First-principles data

Task: estimate the r2SCAN+U result for monoclinic Fe1 Mg1 O6 Si2 (C2/c).
Answer: largest atom-resolved magnetic moment 3.47 μB, saturation magnetisation μ_0M_s 0.00 T and magnetic energy difference ΔE = E<sub>other</sub> − E<sub>FM</sub> (lowest-energy other order) -1 meV per magnetic atom

Task: estimate the DFT-HSE06 result for NaSrAs (P-62m, no. 189).
Answer: computed energy gap 1.54 eV

Task: estimate the r2SCAN+rVV10 result for gallium sesquisulfide (P-3m1, no. 164).
Answer: maximum directional lattice thermal conductivity at room temperature from the Boltzmann transport equation with r2SCAN 6.17 W m-1 K-1

Task: estimate the r2SCAN+U with the gap of HSE06, with independent particles result for Fe<sub>3</sub>Si<sub>2</sub>O<sub>8</sub> (P2<sub>1</sub>/c, no. 14).
Answer: 365 nm k value of the film 0.25 and 365 nm refractive index (RI) of the film 2.09

Q: What does Boltzmann equation in r2SCAN, with Li's mass set to 65 give for chalcopyrite lithium gallium telluride (temperature: 300, grain: 20, mass of: Li, mass: 65.0)?
A: The κ<sub>l</sub>,avg (T = 300 K, grain size 20 nm, BTE/r2SCAN, mass of one species altered) is 1.09 W m-1 K-1.

Q: What does DFT-r2SCAN give for LiCaBi (Pnma)?
A: The D<sub>calc</sub> is 5.45 g/cm³, the energy above the convex hull of competing phases is -80 meV/atom and the cohesion energy is 2.95 eV/atom.

Task: estimate the strained cells' stresses (r2SCAN) result for CsZnAuSe2 (Cmme).
Answer: P-wave modulus M as provided to AMSET 37 GPa

Task: estimate the DFT-r2SCAN result for PtInGe (P4/nmm, no. 129).
Answer: bulk elastic modulus 116 GPa

Q: What does r2SCAN+rVV10 give for Ag<sub>2</sub>HgGeTe<sub>3</sub>S (Cm, no. 8)?
A: The average volume per atom is 29.0 Å^3/atom.

Q: What does DFT-HSE06 give for rock-salt PbTe (Fm-3m)?
A: The computed minimum direct band gap is 1.15 eV and the computed band gap including spin-orbit coupling is 0.19 eV.
Experiment gives it a smallest direct gap of 0.32 eV (rocksalt, 300 K, direct) and a band gap of 0.19 eV (rock salt, 4 K, earlier experiment).

Q: What does Boltzmann equation in the hybrid HSE06 give for Cr5(PO4)4 (P-1)?
A: The wave-like tunneling fraction of κ<sub>L</sub> at room temperature from the Boltzmann transport equation with HSE06 is 10.27 % and the average fractional linewidth Γ/ω at room temperature from the HSE06 phonon BTE is 1.91 %.

Task: estimate the r2SCANh result for MgSn(BO<sub>3</sub>)<sub>2</sub> (R-3, no. 148).
Answer: computed energy gap 5.74 eV

Task: estimate the DFT-r2SCAN result for K3Se2S (P-62m).
Answer: average volume per atom 33.3 Å^3/atom

Task: estimate the DFT-r2SCAN result for full-Heusler Rh<sub>2</sub>MnSn.
Answer: saturation magnetisation μ_0M_s 0.96 T, modulus of the electron spin polarization P(E<sub>F</sub>) 64 % and magnetic energy difference ΔE = E<sub>other</sub> − E<sub>FM</sub> (lowest-energy other order) 60 meV per magnetic atom
Measurements on Rh2MnSn (Fm-3m) find a saturation moment per atom of 0.775 μB (Heusler, 5 K).

Task: estimate the DFT-HSE06 result for Cu<sub>2</sub>SeCl (I-42d, no. 122).
Answer: average volume per atom 21.0 Å^3/atom

Task: estimate the DFT-r2SCAN result for a (111) slab of La<sub>2</sub>ZnO<sub>4</sub> (Cmce, no. 64).
Answer: surface energy σ 0.92 J m-2

Q: What does anisotropic Eliashberg theory in r2SCAN give for vanadium aluminum carbide MAX phase (P6<sub>3</sub>/mmc, no. 194)?
A: The anisotropic Eliashberg Tc with the r2SCAN functional (incl. SOC correction, if any) is 0.2 K.

Task: estimate the DFT-r2SCAN result for AlSiO<sub>3</sub> (P-31m, no. 162).
Answer: maximum directional lattice thermal conductivity at room temperature from the Boltzmann transport equation with r2SCAN 93.58 W m-1 K-1

Task: estimate the DFT-r2SCAN result for CrNi<sub>9</sub>Ge<sub>2</sub> (P4/mmm, no. 123).
Answer: D<sub>calc</sub> 9.14 g/cm³, energy above the convex hull of competing phases 18 meV/atom, cohesion energy 4.57 eV/atom and density of states at the Fermi level 0.64 per eV per atom

Task: estimate the DFT-r2SCAN result for MgCdTe2 (P-4m2).
Answer: average volume per atom 34.5 Å^3/atom

Q: What does r2SCANh give for Ga2Se3 (I41md)?
A: The average volume per atom is 28.0 Å^3/atom.
When Ga2Se3 (Cc) is measured, the volume is 24.56 Å³/atom (diffraction).

Q: What does DFT-r2SCAN give for Ta<sub>2</sub>Te<sub>2</sub>Se (P2<sub>1</sub>/m, no. 11)?
A: The total magnetic moment per atom is 0.00 μ_B/atom.

Q: What does Boltzmann equation in r2SCAN give for ν-dysprosium borate?
A: The fractional contribution of intermode tunnelling to κ<sub>ph</sub> at room temperature from the phonon Boltzmann equation in r2SCAN is 11.70 %, the anisotropy factor κ<sub>lat</sub>(max)/κ<sub>lat</sub>(min) at room temperature from the BTE with the r2SCAN meta-GGA is 1.85, the smallest principal value of the lattice thermal conductivity tensor at room temperature from the Boltzmann transport equation with r²SCAN is 2.26 W m-1 K-1, the average frequency-normalised phonon linewidth at room temperature (Boltzmann transport, r2SCAN) is 2.62 % and the isotropic average of the lattice thermal conductivity at room temperature at the r2SCAN level is 3.2 W m-1 K-1.

Task: estimate the r2SCAN with independent particles and HSE06's gap, at long wavelengths result for ZnGeAsP (I2<sub>1</sub>2<sub>1</sub>2<sub>1</sub>, no. 24) (gap: HSE06, wavelength: 589, thickness: 500).
Answer: static refractive index in the independent-particle approximation 3.263 and long-wavelength birefringence in the independent-particle approximation 0.032